With RPBE, we obtain for Nb<sub>3</sub>TiO<sub>8</sub> in Immm a theoretical electronic band gap of 0.00 eV.
Calculations on HfO2 in C2/m with PBEsol yield an E − E<sub>anatase</sub> of 51.84 meV per atom.
With rev-vdW-DF2, we obtain for GeMgSeTe in P-6m2 a density of 3.696 g/cm^3, an average nearest-neighbor distance ⟨d<sub>NN</sub>⟩ of 2.662 Å, a unit cell dimension a of 4.715 Å, a lattice constant c of 14.17 Å and an average distance from the Mg site to its 4 nearest neighbors of 2.744 Å.
Calculations on SnGeO<sub>3</sub> in C2/m ((001) plane strained biaxially by +1.5%, remaining dimensions unchanged) with r2SCAN+D3(BJ) yield a hole effective mass (harmonic mean over directions) of 0.450 mₑ.
With AM05, we obtain for Ta3AlC2 in P63/mmc an E<sub>form</sub> of -0.62 eV atom⁻¹.
Calculations on WMoAsP in Pmm2 (+4.5% uniaxial strain along [010]) with PET-OMat-S (machine-learned potential) yield a strain energy E<sub>s</sub> of 24.62 meV per atom and an axial stress under uniaxial loading (tensile positive) of 10.74 GPa.
Calculations on CSi<sub>7</sub> in Amm2 with PBE yield a mean atomic volume of 17.7 Å³ per atom.
Calculations on VTaCN in P31m (uniaxial strain ε = +1.5% along [11-20]) with r²SCAN yield a D(E) averaged from about 0.4 eV below to about 0.4 eV above E<sub>F</sub> of 0.608 states/eV per atom, a strain energy E<sub>s</sub> of 3.439 meV per atom and an axial stress under uniaxial loading (tensile positive) of 7.241 GPa.
With HSE06@PBE, we obtain for AlB<sub>2</sub>N<sub>3</sub> in Fmm2 a theoretical electronic band gap of 3.63 eV.
With Stillinger-Weber (force field), we obtain for Hg2SSe in P3m1 (+2% uniaxial strain along [0001]) a minimum optical phonon frequency ω<sub>min</sub> at the Γ point (imaginary modes negative) of 49.98 cm-1.
With PET-OMat-S (machine-learned potential), we obtain for MnTe in P6<sub>3</sub>/mmc (remark: not the ground state) a mean atomic volume of 23.3 Å³ per atom. In experiments on MnTe (Fm-3m), the volume is 26.73 Å³/atom (diffraction).
With LDA, we obtain for ordered YIn<sub>1.5</sub>Ga<sub>0.5</sub>N<sub>3</sub> in Cm (remark: doubtful: it includes the strain energy of another functional's geometry) an E<sub>form</sub> of -0.94 eV atom⁻¹.
With rigid-ion Morse (force field), we obtain for Mg<sub>2</sub>GeO<sub>4</sub> in Fd-3m a mean atomic volume of 10.4 Å³ per atom. Measurements on Mg2GeO4 (Fd-3m) find a volume of 10.01 Å³/atom (diffraction).
With r2SCAN+rVV10, we obtain for InBAsSb in Pm a theoretical electronic band gap of 0.00 eV.
With LDA, we obtain for Si5Ge7 in P3 a minimum optical phonon frequency ω<sub>min</sub> at the Γ point (imaginary modes negative) of 69.77 cm-1.
Calculations on sinoite (Si<sub>2</sub>N<sub>2</sub>O) ((001) biaxial strain, ε = -0.8%) with PET-MAD-S 1.6 (machine-learned potential) yield a strain energy E<sub>s</sub> of 1.567 meV per atom and a mean in-plane stress (negative in compression) of -2.580 GPa.
With PW91, we obtain for Ni<sub>2</sub>BaP<sub>2</sub>O<sub>8</sub> in R-3 a net spin moment of 0.00 Bohr magnetons per atom.
Calculations on Nb<sub>2</sub>CaO<sub>6</sub> in P4<sub>2</sub>/mnm ((001) biaxial strain, ε = -1.2%) with PW91 yield a hole effective mass (harmonic mean over directions) of 2.326 mₑ.
Calculations on ordered Hf<sub>0.5</sub>Zr<sub>0.5</sub>O<sub>2</sub> in P-4m2 ((110) biaxial strain, ε = +1%) with MACE-MPA-0 (machine-learned potential) yield a mean atomic volume of 11.7 Å³ per atom.
With r²SCAN, we obtain for VCrSe<sub>4</sub> in Imma (pressure: 2 GPa) a net spin moment of 0.57 Bohr magnetons per atom.
With PBE+D3(BJ), we obtain for NbW2MoSe8 in Pmm2 (+1.5% uniaxial strain along [001]) a strain energy E<sub>s</sub> of 2.307 meV per atom and an axial stress under uniaxial loading (tensile positive) of 2.470 GPa.
With PET-OMAD-S (machine-learned potential), we obtain for rhombohedral NbKO<sub>3</sub> in R3m ((0001) plane strained biaxially by +1.6%, remaining dimensions unchanged) a strain energy E<sub>s</sub> of 6.055 meV per atom and a mean in-plane stress (negative in compression) of 4.420 GPa.
Calculations on ZrZnI<sub>6</sub> in R3 (+4.5% [11-20]/[1-100] shear strain) with PET-OMat-S+D3(BJ) (machine-learned potential) yield a strain energy E<sub>s</sub> of -0.534 meV per atom and a shear stress component of -0.124 GPa.
Calculations on ordered Sn<sub>0.0625</sub>Ge<sub>0.5625</sub>Si<sub>0.375</sub> in P3m1 with PET-MAD-S 1.6 (machine-learned potential) yield a mean atomic volume of 22.4 Å³ per atom.
With PBE+D3(BJ), we obtain for Al<sub>3</sub>P<sub>2</sub>As in P3m1 ((0001) biaxial strain, ε = -0.8%) a theoretical smallest direct gap of 2.496 eV.
With PBE, we obtain for α-Cs3Sb2Cl9 in P321 an electron band mass of 1.06 mₑ.
Calculations on MgZnO2 in P-4m2 (+2.4% biaxial strain in the (100) plane) with GLLB-SC yield a theoretical smallest direct gap of 3.943 eV. As measured, MgZnO2 (alloy, P63mc) has a band gap of 4.5 eV (film).
Calculations on ordered Hf<sub>0.2</sub>Ti<sub>0.8</sub>N in I4/m with r²SCAN yield a D(E) averaged from about 0.2 eV below to about 0.2 eV above E<sub>F</sub> of 0.413 states/eV per atom.
Calculations on W3MoS2Se6 in Pm (+4.5% uniaxial strain along [010]) with HSE06@PBE yield a theoretical electronic band gap of 1.19 eV.
With PBEsol, we obtain for AlGa<sub>2</sub>SbAs<sub>2</sub> in I-4m2 a mean atomic volume of 24.7 Å³ per atom.
With PET-MAD-S 1.6 (machine-learned potential), we obtain for V<sub>2</sub>Ti<sub>2</sub>WC<sub>5</sub> in R3m (remark: without LO-TO splitting) a highest phonon wavenumber at q = 0 (without LO–TO splitting) of 709 cm-1.
With PBEsol, we obtain for a sheet of ordered WS<sub>1.5</sub>Se<sub>0.5</sub> (remark: doubtful) an EA of 3.51 eV.